Compound; Space group; System; Method; Computed energy gap [eV]; expt.
K₆Zn₃O; C2/m, No. 12; lattice fixed to that of K₆Hg₃O; HSE06; 0.00; -
CaCu₂Sn₂; C2/m, No. 12; -0.5% [001] uniaxial strain; r2SCAN+D3(BJ); 0.00; -
Hg2GeTe4; I-4; +1.12% shear strain between [001] and [100]; vdW-DF3-opt1; 0.00; unstrained Hg2GeTe4 (I-4): band gap = 0.4 eV (polycrystal, Goldsmid-Sharp estimate from the measured Seebeck maximum)
SrIn₂I₄; C2/m, No. 12; -; rVV10; 2.24; -
half-Heusler TiPtGe; F4̄3m, No. 216; +0.75% [110] uniaxial strain; evGW@r2SCAN; 1.38; -
MgZnSSe; P6₃mc, No. 186; 4 GPa; MVS; 3.67; -
ScGa₄AlP₆; P3m1, No. 156; -; r²SCAN; 1.30; -
TaNb₂HfN₄; Pmm2, No. 25; -; r²SCAN; 0.00; -